Computed values

[DFT (LDA)] GdCl3 in P63/m: maximum site-projected spin moment = 6.934 μ_B
[DFT-PBE] beta′-AgZn: density of states within about 0.2 eV of the Fermi energy = 0.252 states/eV per atom, mean Fermi speed = 14.05 10⁵ m/s, Voigt–Reuss–Hill shear modulus = 21.01 GPa, VRH-averaged elastic modulus E = 58.43 GPa, elastic constant C11 = 94.48 GPa, elastic constant C12 = 86.63 GPa; vs measured: C11 = 101.9 GPa (ultrasonic pulse-echo data of Matsuo 1980)
[DFT-PBE] Nb2Mo3Co2Si in Ibam: ΔHf = -0.1 eV atom⁻¹
[DFT-PBE] ZnSO₄ in No. 216, at a pressure of 1.5 GPa (remark: doubtful): hole effective mass mh* harmonically averaged over directions = 6.037 mₑ
[DFT-r2SCAN] Ca₃VSe₄ in No. 221: magnetic moment per atom = 0.0 Bohr magnetons per atom
[DFT-PBE] Pt₄Pd₂GeSi₂ in No. 71 (remark: doubtful: it includes the strain energy of another functional's geometry): ΔHf = -0.6 eV atom⁻¹
[DFT-r2SCAN] Si₄C₃Ge in No. 38: density of states within about 0.2 eV of the Fermi energy = 0.093 states/eV per atom
[DFT-PBEsol] Pt₂CuPb in No. 225: density ρ = 16.83 g/cm³, avg. NN distance rNN = 2.767 angstrom, length of lattice vector a = 6.389 angstrom, ⟨dNN⟩ (Pb site, 8-fold coordination) = 2.767 angstrom